compound  space group  case  lab value  functional  remark  result
tetragonal KNi₂Se₂  No. 139  +1.6% biaxial strain in the (001) plane  -  PBEsol  -  lattice strain Δd/d0 of the (001) planes -2.259 %
orthorhombic Ge₂SSe  No. 31  -  -  revTPSS  doubtful: it includes the strain energy of another functional's geometry  heat of formation -0.28 eV/atom
MoWS4  C2/m  -0.5% biaxial strain in the (100) plane  -  PBE+D3(BJ)  -  unit-cell edge length a 24.84 Å; b-axis lattice constant 3.136 Å; length of lattice vector c 5.432 Å; volumetric mass density 6.565 g cm⁻³; mean nearest-neighbour distance 2.398 Å; min. S–1NN distance 2.396 Å
WP2  Cmc21  +1% biaxial strain in the (100) plane  -  PBE  -  density of states within about 0.2 eV of the Fermi energy 0.183 states/eV per atom; strain energy 3.733 meV atom⁻¹; mean in-plane stress (negative in compression) 3.964 GPa
L10 NiCu  -  -  -  PBE  -  volume per atom 11.4 Å³ per atom
rhombohedral GaP (gallium phosphide)  No. 166  +1% biaxial strain in the (11-20) plane, other dimensions held  unstrained GaP (F-43m): electronic permittivity = 9.08, refractive index = 3.3 (at 1-2 THz)  r2SCAN  -  softest optical mode frequency at q = 0 (negative if unstable) 79.00 1/cm; average high-frequency dielectric constant 11.12; isotropically averaged refractive index n(λ → ∞) 3.335
rocksalt lanthanum monotelluride  No. 225  -  volume = 33.11 Å³/atom (diffraction)  r2SCAN  -  volume per atom 34.2 Å³ per atom
monoclinic InGa₃N₄  No. 8  +1.5% biaxial strain in the (100) plane  -  PET-OMAD-S+D3(BJ) (machine-learned potential)  -  strain energy 6.056 meV atom⁻¹; mean in-plane stress (negative in compression) 5.174 GPa
simple cubic selenium  -  at 4 GPa  -  PBE  doubtful: it includes the strain energy of another functional's geometry  relative enthalpy ΔH vs. the P3221 polymorph 77.75 meV atom⁻¹
orthorhombic HFeO₂  No. 63  -  -  PBEsol  not the ground state  total magnetic moment per atom 0.93 Bohr magnetons per atom
hexagonal YTaSe₄  No. 187  -  -  rev-vdW-DF2  -  heat of formation -0.90 eV/atom
trigonal Cu₂ScGaO₄  No. 164  -  -  PBE  without LO-TO splitting  highest Γ-point phonon frequency 713 1/cm
trigonal PbZrNAs  No. 156  at 2 GPa  -  LDA  -  volume per atom 20.6 Å³ per atom
tetragonal InAlP₂  No. 115  -1% uniaxial strain along [001]  In0.5Al0.5P (zincblende random alloy, F-43m): smallest direct gap = 2.6 eV (film, low-temperature optical absorption)  PBE  -  computed Eg^dir 1.614 eV
hexagonal WMoTe₄  No. 187  -  -  rev-vdW-DF2  -  unit-cell edge length a 3.550 Å; length of lattice vector c 14.11 Å; volumetric mass density 8.521 g cm⁻³; mean nearest-neighbour distance 2.741 Å; min. Mo–1NN distance 2.738 Å; maximum distance from Mo to its first-shell neighbors 2.738 Å
LaLuO3  P-3m1  -  LaLuO3 (Pnma): optical gap = 5.6 eV (at an unstated temperature, on a single crystal)  PBE0@PBE  doubtful  computed Eg^dir 6.271 eV
niobium iron antimonide half-Heusler  -  +2.25% shear strain between [001] and [110]  -  PET-OMat-S (machine-learned potential)  -  softest optical mode frequency at q = 0 (negative if unstable) 201.8 1/cm
Ga3AlO6  Cm  -  -  PBEsol  -  effective mass of electrons 0.27 m_0
beta-NbNO  -  -  NbNO (P21/c): band gap = 2.1 eV (film)  HSE06@PBE  -  computed Eg^dir 3.158 eV
beta-yttrium disilicate  No. 12  +3% uniaxial strain along [001], other dimensions held  -  PBEsol  -  directional harmonic mean hole mass ⟨1/mh*⟩⁻¹ 2.924 m_0; strain energy 6.450 meV atom⁻¹; uniaxial stress (+ tensile, − compressive) 5.659 GPa
rhombohedral BaSnF₆ (barium hexafluorostannate)  No. 148  +1.5% biaxial strain in the (0001) plane, other dimensions held  -  PBE  -  strain energy 1.455 meV atom⁻¹; mean in-plane stress (negative in compression) 1.116 GPa
monoclinic CoNiGeSi  No. 4  -1.5% biaxial strain in the (100) plane  -  LDA  -  volume per atom 11.1 Å³ per atom
orthorhombic Ag₂CoSn  No. 25  -  -  MACE-MPA-0 (machine-learned potential)  without LO-TO splitting  highest Γ-point phonon frequency 176 1/cm
trigonal Ga₅Al₃Te₈  No. 156  -  -  PET-MAD-S 1.6+D3(BJ) (machine-learned potential)  -  K0 25 GPa